As measured, CuGaS2 (I-42d) has a volume of 18.75 Å³/atom (diffraction). Calculations on gallite (copper gallium sulfide) with PET-MAD-S 1.6+D3(BJ) (machine-learned potential) yield a cell volume per atom of 18 Å³/atom.
In the lab, Mn3Si (Fm-3m) shows a band gap of 0 eV (metallic, no gap). Calculations on Mn3Si (Pm-3m) with PW91 yield a computed band gap of 0.0 eV.